[r2SCAN] 2H-ScCuO2 (space group P6_3/mmc), (10-10)-plane biaxial strain: -1.2%: theoretical band gap = 2.53 eV; vs lab value: unstrained ScCuO2 (phase not stated): band gap 3.5 eV
[PBE] Nb4Co7Cu (space group P2/m), +1% uniaxial strain along [001]: volume = 12.8 Å³ per atom
[PBEsol] tetragonal MnPd (space group P4/mmm): lattice constant a = 2.767 Å, lattice constant c = 3.651 Å, density = 9.587 g/cm³, mean distance to the nearest neighbour = 2.676 Å; vs lab value: a = 2.877, c = 3.585 Å (diffraction)
[PET-MAD-S 1.6 (machine-learned potential)] rhombohedral HfZr4CN4 (space group R3m): shear modulus (Hill average) = 141.7 GPa, Young's modulus (Hill average) = 346.4 GPa, elastic constant C11 = 391.3 GPa, elastic constant C12 = 107.8 GPa, elastic constant C13 = 130.2 GPa, elastic constant C33 = 353.1 GPa
[rigid-ion Morse (force field)] tetragonal Ba4Zr3SnO12 (space group P4/mmm), (001)-plane biaxial strain: -1%: lowest optical phonon at the zone centre (negative if imaginary) = 65.51 cm⁻¹
[MACE-MPA-0 (machine-learned potential)] trigonal magnesium orthosilicate (space group P-3m1), [0001] axis strained uniaxially by +2%: volume = 10.9 Å³ per atom; vs lab value: unstrained Mg2SiO4 (Pnma): volume 10.33 Å³/atom (298 K, diffraction)
[PBE] tetragonal Ag4PdNiSn2 (space group P-4m2), applied [001]–[110] shear of +4.5% (remark: doubtful): density of states at the Fermi level = 0.457 states/eV per atom
[PBEsol] orthorhombic RuIr2TaO8 (space group Cmm2): volume = 10.9 Å³ per atom
[GW (G0W0 from PBE)] tetragonal ordered Sc0.5Al0.5N (space group P4/mmm), [100] axis strained uniaxially by +2%: theoretical band gap = 1.66 eV
[optB88-vdW] Rb (space group Im-3m): elastic constant C44 = 3.88 GPa, Poisson's ratio (Hill average) = 0.353; vs lab value: C44 1.71 GPa (cubic, single crystal, 170 K), Poisson's ratio 0.3 (bcc)
[LDA] trigonal MoVS2Se2 (space group P3m1) (remark: doubtful: it includes the strain energy of another functional's geometry): formation energy = -0.90 eV per atom
[PET-OMat-S+D3(BJ) (machine-learned potential)] RbBe2BO3F2 (space group R32), -3.6% biaxial strain in the (0001) plane: volume = 12.3 Å³ per atom; vs lab value: unstrained RbBe2BO3F2 (R32): volume 12.53 Å³/atom (293 K, diffraction)
[PBE] tetragonal KLaZr2O6 (space group P4/mmm) (remark: doubtful): hole mass (harmonic mean over directions) = 1.657 m_e
[PBE+D3(BJ)] rhombohedral WSSe (space group R3m), (0001)-plane biaxial strain: -0.75%: lowest optical phonon at the zone centre (negative if imaginary) = 202.0 cm⁻¹
[r2SCAN] SnP (space group P63/mmc), started as wurtzite: mean Fermi velocity = 6.768 10⁵ m/s
[LAK] cubic CeZrNi4 (space group F-43m), [111] axis strained uniaxially by +3%: density of states within about 0.2 eV of the Fermi level = 1.319 states/eV per atom
[PBE] CaRh2 (space group Fd-3m), at 2.5 GPa: volume = 17.7 Å³ per atom
[GW (G0W0 from PBE)] YInO3 (space group R32): theoretical band gap = 4.05 eV; vs lab value: YInO3 (P63cm): band gap 3.8 eV (powder, diffuse reflectance edge)
[LDA] tetragonal VFe3N (space group P4/mmm), (110)-plane biaxial strain: -0.5%: magnetic moment = 0.54 μB per atom
[LDA] AlNbO4 (space group P-4m2) (remark: doubtful): electron effective mass = 0.71 electron masses
[MS2] trigonal hafnium silicate (space group P321): theoretical band gap = 4.86 eV; vs lab value: HfSiO4 (amorphous): band gap 6.0 eV
[GFN1-xTB (tight binding)] B20 CoSi (space group P213), -3% uniaxial strain along [001], other dimensions held: energy relative to the unstrained cell = 11.44 meV/atom, uniaxial stress, positive in tension = -11.22 GPa
[PBEsol] rhombohedral NaZn4Bi2 (space group R-3m), fixed NaAg4Bi2 cell: mean distance to the nearest neighbour = 2.798 Å, mean distance from the Zn site to its first shell of neighbours = 2.976 Å
[r2SCAN] hexagonal ordered InGa0.5Al0.5Se3 (space group P-6m2): volume = 24.6 Å³ per atom
[r2SCAN] VSeTe, sheet: density of states within about 0.2 eV of the Fermi level = 0.336 states/eV per atom, spin polarisation near the Fermi level = 26.50 %, largest spin moment on one atom = 1.308 μB
[r2SCAN] cubic Ba2FeWO6 (space group Fm-3m): magnetic moment = 0.40 μB per atom
[PBEsol] tetragonal LiMgF2 (space group P4/mmm), P = 10 GPa: bulk modulus = 88 GPa
[vdW-DF-cx] rhombohedral MgSb2TiS6 (space group R3): hole mass (harmonic mean over directions) = 0.630 m_e
[PBE] WRe (space group Cmmm), +2% biaxial strain in the (100) plane, other dimensions held: theoretical band gap = 0.00 eV
[SevenNet-l3i5 (machine-learned potential)] Pb3In2O5F2 (space group I4/mmm) (remark: without LO-TO splitting): highest zone-center phonon = 601 cm⁻¹
[r2SCAN] monoclinic ordered In0.25Ga0.375Al0.375N (space group Pm), Pm atomic arrangement with 43% mixed pairs: density = 5.449 g/cm³, mean distance to the nearest neighbour = 1.934 Å, lattice constant a = 5.608 Å, lattice constant b = 3.238 Å, lattice constant c = 10.60 Å, β of the conventional cell = 90.01 °
[WC] monoclinic Mg5ZnS6 (space group C2/m), [100] axis strained uniaxially by +1%: electron effective mass = 0.36 electron masses